Within LDA (VWN), NdSH in P4/nmm is found to have a maximum site-projected spin moment of 3.088 μB. TiSnMn$_2$O$_6$ in R3 was studied in PBEsol, where its maximum site-projected spin moment equals 4.903 μB. HfTi2VO8 in Cm was studied in PBE+U, where its maximum site-projected spin moment equals 1.038 μB. Within r2SCAN, Cr$_2$Te$_3$ in R-3 is found to have a maximum site-projected spin moment of 2.930 μB. Measurements on Cr2Te3 (trigonal, Cr-deficient NiAs-type, P-31c) find an ordered moment of 2.6 μB (for Cr, neutron diffraction). ZrMn6Si6 in P6/mmm was studied in PBE, where its maximum site-projected spin moment equals 1.830 μB. Within PBE+U, FeVNa$_2$O$_4$ in C2 is found to have a maximum site-projected spin moment of 4.300 μB. VNa$_4$SiF$_{12}$ in R-3m was studied in optB86b-vdW, where its maximum site-projected spin moment equals 0.947 μB. Within r2SCAN, GaCu$_3$Mn$_3$O$_8$ in C2/m is found to have a maximum site-projected spin moment of 3.610 μB.